perovskite KZnF3 [Pm-3m]
functional: r2SCAN, Reuss's bound at 300 K
bulk modulus: 79 GPa
measured: bulk modulus = 80 GPa (adiabatic)